DFT-r2SCAN run on Cd4SSe2Te3Zn2 (P1) finished: E_form = -0.67 eV per atom
SevenNet-0 (machine-learned potential) run on AlW2 (P-3m1) finished: E_form = -0.12 eV per atom
DFT-HSE06 run on CdHgSe4Zn2 (P3m1) finished: E_form = -0.68 eV per atom
DFT-r2SCAN run on Be2P4PbSi (I-4) finished: E_form = -0.25 eV per atom
DFT-HSE06 run on potassium metatantalate (Cmmm) finished: E_form = -2.71 eV per atom [lab value: KTaO3 (perovskite, Pm-3m): formation enthalpy = -1408 kJ/mol (powder, calorimetry)]
vdW-DF-cx run on thallium mononitrate (R3m) (remark: doubtful: it relaxed to a cell whose proportions differ from the given one's by over 8%) finished: E_form = -0.69 eV per atom [lab value: TlNO3 (Pnma): formation enthalpy = -244 kJ/mol, or -0.506 eV/atom (298 K)]
DFT-PBEsol run on Al2At3 (I4_1/amd) (remark: doubtful) finished: E_form = -0.01 eV per atom
r2SCAN+D3(BJ)-ATM+SOC run on AlN2Nb4Zn (P-6m2) finished: E_form = -0.73 eV per atom
WC run on SeTe2Zn3 (P6_3mc) finished: E_form = -0.48 eV per atom
DFT (LDA) run on Nb3Ni4V (I4mm) (remark: doubtful: it includes the strain energy of another functional's geometry) finished: E_form = -0.12 eV per atom
DFT-r2SCAN run on CdS4Te2Zn5 (Cm) finished: E_form = -0.77 eV per atom
DFT (LDA) run on cadmium monoxide (R3m) (remark: doubtful: it includes the strain energy of another functional's geometry) finished: E_form = -1.20 eV per atom [lab value: CdO (fcc, Fm-3m): formation enthalpy = -258.2 kJ/mol (298 K)]
DFT-r2SCAN run on Ba2Se5Si (Cm) finished: E_form = -1.41 eV per atom
DFT-HSE06 run on RuNiCuGa (F-43m) finished: E_form = -0.11 eV per atom
rVV10 run on HfS3Se5Sn3 (P3m1) finished: E_form = -0.63 eV per atom
PET-MAD-S 1.6 (machine-learned potential) run on MoZr3Nb2N6 (P-6m2) finished: E_form = -1.46 eV per atom
DFT-HSE06 run on VW3 (Fm-3m) (remark: doubtful: it includes the strain energy of another functional's geometry) finished: E_form = -0.10 eV per atom
OFR2 run on AlO6Pb2Ta (Fm-3m) finished: E_form = -2.31 eV per atom
PET-OMAD-S (machine-learned potential) run on In4NP2Sb (Pmm2) finished: E_form = -0.02 eV per atom
vdW-DF-cx run on Zn3Zr (P6_3/mmc) (remark: doubtful: it includes the strain energy of another functional's geometry) finished: E_form = -0.31 eV per atom
r2SCAN+rVV10 run on Co5Pt (Cmmm) finished: E_form = -0.06 eV per atom
PET-OMAD-S (machine-learned potential) run on Al3AsIn3N5 (P3m1) finished: E_form = -0.52 eV per atom
DFT-PBEsol run on Ni5PtRh2 (I4/mmm) finished: E_form = 0.03 eV per atom
DFT-PBEsol run on Au3Ba2Ga (Pmm2) finished: E_form = -0.65 eV per atom